r2SCAN predicts that a (10-1)-oriented Nb3LiO5F6 surface [No. 15] has a surface formation energy of 0.44 J m-2.
r²SCAN+rVV10 predicts that SnZnSe3 [No. 20] has a ρ of 5.25 g cm⁻³, an E_compound − E_competing phases of 41 meV atom⁻¹ and an atomisation energy per atom of 3.21 eV/atom.
r2SCAN predicts that K3Pb5ThF17 [Pm] has a ρ of 6.68 g cm⁻³, an E_compound − E_competing phases of 9 meV atom⁻¹ and an atomisation energy per atom of 4.49 eV/atom.
Experiment gives ZnTe (F-43m) a thermal conductivity of 18 W/(m K) (300 K). Boltzmann equation in r²SCAN gives ZnTe (temperature: 300) a κl,avg at T = 300 K (r²SCAN) of 19.1 W m⁻¹ K⁻¹, a lowest directional κL at 300 K (r2SCAN, phonon BTE) of 19.07 W m⁻¹ K⁻¹, a max-to-min anisotropy ratio of the phonon thermal conductivity at 300 K from r²SCAN BTE calculations of 1.00, a mean relative phonon linewidth at 300 K (BTE, r2SCAN) of 1.01 % and a wave-like tunneling fraction of the lattice thermal conductivity at 300 K from the Boltzmann transport equation with r2SCAN of 0.66 %.
HSE06, with r²SCAN's spin-orbit correction predicts that InZnCsAs2 [No. 131] has a calculated photodiode band gap of 0.61 eV.
G0W0@r²SCAN, with spin-orbit coupling where it matters, at 300 K predicts that PdS2 [R-3m] has an electron DOS effective mass (G0W0) of 2.25 mₑ.
anisotropic Eliashberg theory in r²SCAN predicts that α-Zr [No. 194] has a r2SCAN superconducting critical temperature from the anisotropic Eliashberg equations with any spin–orbit coupling (SOC) correction applied of 1.4 K.
r2SCAN gives LaSr3O4 [No. 221] a ρ of 5.68 g cm⁻³, an E_compound − E_competing phases of 66 meV atom⁻¹, an atomisation energy per atom of 5.53 eV/atom and a N(EF) of 0.21 per eV per atom.